Formula & Symmetry & Case & Theory & Remark & Result & lab value \\
\hline
ZrV4IrGa2 & I4/mmm & - & DFT (PBEsol) & - & volume 14 Å³ per atom & - \\
MnFeAs & P-62m & (10-10) surface, 10.7 Å film & r2SCAN meta-GGA & - & surface energy 1.3 J/m² & - \\
SnTiSSe$_{3}$ & - & neutral missing selenium atom (v$_\text{Se}$) (site 5 of 6) in a sheet, 36 atoms per supercell, pure elements as reference & HSE06 hybrid DFT & doubtful: it includes the strain energy of another functional's geometry & formation energy 0.5 eV & - \\
Cu$_{5}$Mg & R32, No. 155 & neutral missing copper atom (v$_\text{Cu}$) (next to 10 Cu and 2 Mg), supercell of 24 atoms, under magnesium-rich conditions & DFT (PBEsol) & - & formation energy 1.2 eV & - \\
ordered Si$_{0.5}$Sn$_{0.375}$Ge$_{0.125}$ & P$\bar{4}$3m, No. 215 & neutral interstitial hydrogen (H$_\text{i}$), 32 atoms per supercell, pure elements as reference & DFT-LDA & doubtful: it includes the strain energy of another functional's geometry & formation energy 0.8 eV & - \\
ordered Ge$_{0.5}$Si$_{6.5}$C & Cm, No. 8 & neutral interstitial oxygen (O$_\text{i}$), simulation box of 32 atoms & DFT-LDA & - & density of states within about 0.4 eV of the Fermi level 0.110 states/eV per atom & - \\
Cu6V2S4TeSe3 & Cm & - & HSE06 hybrid DFT & doubtful: it includes the strain energy of another functional's geometry & energy of mixing from Cu3VS2Te2 and Cu3VS2Se2 in the Cmm2 structure -0.002 meV/atom & - \\
LaBS$_{3}$(100) & P2$_{1}$/m, No. 11 & 15.1 Å thin film & HISS & - & calculated band gap 3.0 eV & bulk LaBS3 (Pna21): band gap 3.18 eV \\
Zn$_{2}$MnO$_{3}$ & Cc, No. 9 & neutral missing zinc atom (v$_\text{Zn}$) (site 2 of 2), simulation box of 36 atoms & DFT (PBEsol) & doubtful: it relaxed to a cell whose proportions differ from the given one's by over 8% & calculated gap between filled and empty levels 0.000 eV & - \\
Ag3VS3Se & R3m & Mg substituting for Ag, 1 in 12 & DFT (PBEsol) & - & net spin moment of the cell 1 μB; largest spin moment on one atom 0.489 μB & - \\
Zn$_{3}$Zr & Pm$\bar{3}$m, No. 221 & neutral missing zinc atom (v$_\text{Zn}$), simulation box of 32 atoms & DFT (PBEsol) & - & density of states within about 0.4 eV of the Fermi level 0.608 states/eV per atom & - \\
Al$_{8}$Ti(001) & I4/mmm, No. 139 & 5.8 Å thin film & GAM & doubtful: it includes the strain energy of another functional's geometry & surface energy 2.1 J/m² & - \\
RbAgO2 & C2/c & - & MACE-MPA-0+D3(BJ) (machine-learned potential) & doubtful: it relaxed to a cell whose proportions differ from the given one's by over 8% & formation energy -0.8 eV per atom & - \\
Co2Pt3Ni4 & C2/m & - & HSE06 hybrid DFT & - & density of states within about 0.4 eV of the Fermi level 0.308 states/eV per atom; spin polarisation near the Fermi level -28.67 %; largest spin moment on one atom 2.447 μB & - \\
ZnMg$_{2}$N$_{2}$ & C2/m, No. 12 & - & HISS & - & calculated smallest direct gap 2.369 eV & - \\
Pd$_{4}$MoNb & Pmmm, No. 47 & - & PET-MAD-S 1.6 (machine-learned potential) & - & lowest optical phonon at the zone centre (negative if imaginary) 80.29 cm⁻¹ & - \\
ZrSc$_{3}$ & C2/m, No. 12 & lutetium substitutional on scandium (Lu$_\text{Sc}$) (site 1 of 3), site fraction 1/24 & OFR2 & doubtful: it includes the strain energy of another functional's geometry & substitution energy 0.1 eV & - \\
WSeTe & Pmmn & Bi substituting for Se, 1 in 8 & SCAN+rVV10 & doubtful: it includes the strain energy of another functional's geometry & substitution energy 2.3 eV & - \\
Co$_{3}$Ru & P$\bar{6}$m2, No. 187 & - & MACE-MPA-0 (machine-learned potential) & - & formation energy 0.1 eV per atom & - \\
In$_{5}$ScN$_{6}$ & P31m, No. 157 & carbon substitutional on nitrogen (C$_\text{N}$) (site 2 of 3), site fraction 1/18 & PET-OMat-S (machine-learned potential) & - & substitution energy 3.0 eV & - \\
In2Ga2AlAs5 & I-4m2 & - & DFT (PBEsol) & - & bulk modulus 64 GPa & - \\
Al$_{4}$Cr & - & (101) film, film thickness ca. 12 Å, Miller indices {215} in the underlying tetragonal lattice, Ga substitution at the outermost Al positions & DFT (PBEsol) & doubtful & spin polarisation near the Fermi level -9.06 % & - \\
Mo$_{8}$TaTi$_{3}$ & Immm, No. 71 & - & EAM (force field) & - & shear modulus (Hill average) 97.60 GPa; Young's modulus (Hill average) 253.7 GPa; Poisson's ratio (Hill average) 0.300; longitudinal speed of sound in a polycrystal 6.035 km/s; transverse speed of sound in a polycrystal 3.227 km/s; elastic Debye temperature 424.8 K & - \\
VMnFeAl & F-43m & Sn substituting for Al, 1 in 8 & PBEsol+DMFT & - & largest lasting moment of a d shell in the paramagnet 0.589 μB; largest instantaneous moment of a d shell 1.980 μB & - \\
Y3NiIn2Ga3 & P-62m & (10-10) surface, 12.3 Å film & DFT (PBEsol) & - & work function 3.6 eV & - \\
ordered Cd$_{0.25}$Hg$_{0.25}$Zn$_{0.5}$S & I$\bar{4}$, No. 82 & - & DFT (PBEsol) & doubtful & mean electronic relative permittivity 7.173; long-wavelength refractive index (mean over directions) 2.678 & - \\
Al$_{2}$GaY$_{8}$ & P$\bar{1}$, No. 2 & neutral interstitial aluminum (Al$_\text{i}$), 33 atoms per supercell, pure elements as reference & r2SCAN+D3(BJ)-ATM & - & formation energy 0.0 eV & - \\
Nb$_{2}$PtS$_{4}$Se$_{2}$ & C2/m, No. 12 & sheet, 2L & HSE06+D3(BJ) & - & calculated band gap 0.0 eV & - \\
Hf2PdAg3 & P4mm & - & optPBE-vdW & - & volume 18 Å³ per atom & - \\
Pd$_{5}$Ge(110) & C2/m, No. 12 & 8.9 Å thin film & HISS & doubtful: it includes the strain energy of another functional's geometry & surface energy 1.3 J/m² & - \\
Sr$_{8}$TeSe$_{3}$H$_{8}$ & C2/m, No. 12 & - & r2SCAN meta-GGA & - & electron effective mass 0.45 electron masses & - \\
RhSrGe$_{3}$(100) & I4mm, No. 107 & 4.4 Å thin film & HISS & - & calculated band gap 0.0 eV & - \\